First-principles data

The (110) surface of Sr3Zn2Sn4 in C2/m (8.7 Å film) was studied in HSE06 hybrid DFT, where its computed band gap equals 0.00 eV. The (001) face of ordered Ta0.8Nb0.2C in I4/m (film thickness 6.7 Å) was studied in HSE12s, where its computed band gap equals 0.00 eV. Within DFT (PBEsol), the (110) surface of Ta3W5 in P4/mmm (9.0 Å film) is found to have a computed band gap of 0.00 eV. A (10-10) slab of Sr6Pt2Pd (approximately 13 Å thick, indexed in the ordered unit cell, with Cu on the outermost Pt sites) was studied in HSE06 hybrid DFT, where its computed band gap equals 0.00 eV. When CaO (Fm-3m) is measured, the band gap is 7.0 eV. Within DFT (PBEsol), CaO in P63/mmc is found to have a computed band gap of 3.14 eV. In experiments on AgI (phase not stated), the band gap is 2.8 eV (298 K). Within HSE06+D3, 4H-AgI is found to have a computed band gap of 2.64 eV. Ba6Mg6As5PH6 in P31m was studied in HSE06 hybrid DFT, where its computed band gap equals 2.50 eV. Within HISS+SOC, the (100) face of tetragonal zircon BiVO4 in I41/amd (film thickness 3.7 Å) is found to have a computed band gap of 4.81 eV. Within PBEsol+DMFT, the (110) surface of FeZn2 in I4/mmm (7.3 Å film) is found to have a computed band gap of 0.00 eV. The (110) face of LaNiCu2 in P-1 (film thickness 12.1 Å) was studied in HSEsol, where its computed band gap equals 0.00 eV. The (100) face of Y2InSn2 in P4/mbm (film thickness 3.9 Å) was studied in HSE06 hybrid DFT, where its computed band gap equals 0.00 eV. Within HSE06 hybrid DFT, Y4N2Te3 in C2/m is found to have a computed band gap of 1.60 eV. In experiments on PbSeO4 (P21/c), the band gap is 4.3 eV (powder, diffuse reflectance). PbSeO4 in P21/c was studied in HSE06 hybrid DFT, where its computed band gap equals 5.13 eV. The (10-10) face of Y3Pt2AgIn3 in P-62m (film thickness 6.7 Å) was studied in HSE06 hybrid DFT, where its computed band gap equals 0.00 eV. Within r2SCAN meta-GGA, the (10-10) face of SrPt2CuSi2 in P-3m1 (film thickness 3.6 Å) is found to have a computed band gap of 0.00 eV. The (100) face of Zn2GaNO2 in Cmc21 (film thickness 9.6 Å) was studied in HISS, where its computed band gap equals 3.69 eV. Within r2SCAN meta-GGA, the (110) face of Ca3ZrPd4 in P4/mmm (film thickness 9.6 Å) is found to have a computed band gap of 0.00 eV. Within evGW0@r2SCAN, MgZnGeO4 in Imma is found to have a computed band gap of 4.79 eV. The (100) face of ordered InP0.2As0.4Sb0.4 in Imm2 (film thickness 6.6 Å) was studied in DFT (PBEsol), where its computed band gap equals 0.29 eV. Within PBEsol+DMFT, MnPd4Cu4 in I4/mmm is found to have a computed band gap of 0.00 eV. The (101) surface of RbIF in I4/mmm (8.1 Å film) was studied in HISS+SOC, where its computed band gap equals 2.92 eV. CeMn2Si2 in I4/mmm was studied in DFT (PBEsol), where its computed band gap equals 0.00 eV. The (100) face of Mo3IrPt2 in P2/m (film thickness 9.7 Å) was studied in HSE06 hybrid DFT, where its computed band gap equals 0.00 eV. Within HSE06 hybrid DFT, the (100) surface of Al2PAs in Pmn21 (7.9 Å film) is found to have a computed band gap of 2.53 eV. The (010) face of MgMnBi2S4Cl2 in C2/m (film thickness 7.7 Å) was studied in HSE06 hybrid DFT (remark: not the ground state), where its computed band gap equals 2.67 eV. The (11-20) face of Ca2NH in R-3m (film thickness 3.5 Å) was studied in HISS, where its computed band gap equals 2.32 eV. ordered ZnSi0.75Ge0.25O3 in P-1 was studied in evGW@r2SCAN, where its computed band gap equals 6.46 eV. Within rev-vdW-DF2, an isolated sheet of CoSbS3 in C2/m (layer number N = 1) is found to have a computed band gap of 0.27 eV. The (11-20) surface of In2Ga3PSb4 in R3m (8.7 Å film) was studied in rev-vdW-DF2, where its computed band gap equals 0.78 eV. Ge2O3 in R-3 was studied in HSE06 hybrid DFT, where its computed band gap equals 3.85 eV. Within r2SCAN meta-GGA, Fe2Pt2Cu3Ni3 in Pm is found to have a computed band gap of 0.00 eV. Within HSE06 hybrid DFT, the (001) face of Zr2Zn3 in Cmcm (film thickness 8.4 Å) is found to have a computed band gap of 0.00 eV.